Calculations on La2CoIn5Ga5 (space group #119) (-0.5% biaxial strain in the (100) plane) with GGA-PBE yield a cell volume per atom of 23.7 Å³/atom.
With GGA-PBEsol, we obtain for a sheet of TaSnSe4 a DOS within ~0.2 eV of E_F of 0.446 states/eV per atom.
With r2SCAN+D3(BJ), we obtain for InB5N3P3 (space group #38) an E_f of 0.09 eV atom⁻¹.
With HSE06@PBE, we obtain for rock salt magnesium monosulfide (space group #225) (+2.25% biaxial strain in the (111) plane, other dimensions held) a calculated energy gap of 3.66 eV.
Calculations on alpha-quartz silicon(IV) oxide (-2% biaxial strain in the (0001) plane) with GGA-PBE yield a cell volume per atom of 12.5 Å³/atom. As measured, unstrained SiO2 (P3221) has a volume of 12.57 Å³/atom (diffraction).
Calculations on HfNbN2 (space group P-6m2) (-1% uniaxial strain along [11-20]) with GGA-PBE yield a DOS within ~0.2 eV of E_F of 0.339 states/eV per atom, an average Fermi velocity of 4.566 10⁵ m/s, an E_strained − E_unstrained of 1.623 meV atom⁻¹ and a uniaxial stress (+ tensile, − compressive) of -4.587 GPa.
Calculations on Ru2CoNi2Si10 (space group #160) (at 8 GPa) with GGA-PBEsol yield a DOS within ~0.4 eV of E_F of 0.317 states/eV per atom.
With GGA-PBE, we obtain for Ba2CaSn3O9 (space group P4/mmm) (remark: doubtful) a direction-averaged hole mass m_h (harmonic mean) of 1.202 m_e.
Calculations on marcasite chromium diantimonide with DFT-LDA yield a total magnetic moment per atom of 0.67 μ_B/atom. When CrSb2 (I4/mcm) is measured, the saturation moment per atom is 0.4 μB (saturation moment).
With r2SCAN+D3(BJ), we obtain for WReSe2Te2 (space group #187) an E_f of -0.17 eV atom⁻¹.
With PET-OMat-S (machine-learned potential), we obtain for Ru2Ni (space group #189) a bulk elastic modulus of 258 GPa.
Calculations on NiSi2 (nickel disilicide) (space group #225) (+3% biaxial strain in the (001) plane, other dimensions held) with SCAN yield a DOS within ~0.2 eV of E_F of 0.300 states/eV per atom and an average Fermi velocity of 7.120 10⁵ m/s.
Calculations on sinoite (disilicon dinitride oxide) (+1% uniaxial strain along [001]) with PET-OMat-S+D3(BJ) (machine-learned potential) yield an E_strained − E_unstrained of 1.069 meV atom⁻¹ and a uniaxial stress (+ tensile, − compressive) of 2.905 GPa.
Calculations on TaW3S8 (space group Pmm2) (at 8 GPa) with r2SCAN+D3(BJ) yield a cell volume per atom of 16.5 Å³/atom.
With HSE06@PBE, we obtain for Al2SeS (space group #187) a calculated energy gap of 1.94 eV.
With HSE06@PBE, we obtain for B3NP2 (space group P3m1) a calculated direct gap E_g,dir of 1.437 eV.
With SevenNet-l3i5 (machine-learned potential), we obtain for BaTiGe (space group #129) (+1.6% biaxial strain in the (001) plane, other dimensions held) an E_strained − E_unstrained of 2.192 meV atom⁻¹ and an avg. in-plane stress (+ = tension) of 0.662 GPa.
With PET-OMat-S+D3(BJ) (machine-learned potential), we obtain for Rb2SnO2 (space group #19) (-1.5% biaxial strain in the (001) plane) a lowest zone-center optical phonon frequency (negative if imaginary) of 40.63 1/cm.
Calculations on Na2Li2Se3O (space group #156) with HSE06@PBE yield a calculated energy gap of 1.14 eV.
Calculations on InGa2AlO6 (space group #146) with MACE-MPA-0+D3(BJ) (machine-learned potential) yield a bulk elastic modulus of 193 GPa.
Calculations on marcasite-type RuSb2 (space group Pnnm) (+2.4% biaxial strain in the (001) plane) with SCAN yield an E_strained − E_unstrained of 23.71 meV atom⁻¹ and an avg. in-plane stress (+ = tension) of 7.201 GPa.
Calculations on FeCoGa2 (space group #123) with MACE-MPA-0 (machine-learned potential) yield a cell volume per atom of 12.2 Å³/atom.
With GGA-PBE, we obtain for GeSi5C2 (space group #25) (+1% biaxial strain in the (001) plane) a cell length a of 3.523 Å, a b lattice parameter of 3.526 Å, a c of 9.896 Å, a mass density of 3.202 g/cm³, an average nearest-neighbour interatomic distance of 2.119 Å and a minimum first-shell distance around Si of 2.001 Å.
Calculations on Si (elemental silicon) (space group #206) with GFN1-xTB (tight binding) yield a Voigt–Reuss–Hill shear modulus of 40.99 GPa, a Young's modulus (Voigt–Reuss–Hill average) of 102.9 GPa, a ΔE vs. the cubic diamond phase of 164.1 meV atom⁻¹, a Poisson's ratio ν_H in the Hill approximation of 0.256, a Vickers hardness (empirical model) of 6.189 GPa and a longitudinal sound speed in the polycrystalline material of 7.347 km s⁻¹. As measured, Si (Fd-3m) has a shear modulus of 66.5 GPa, a Young's modulus of 160 GPa (300 K, nominal value), a Vickers hardness of 1100 kgf/mm², or 10.79 GPa and a longitudinal speed of sound of 8.95 km/s (298 K, isotropic average from elastic moduli). As measured, Si (cubic, Fd-3m) has a Poisson's ratio of 0.28.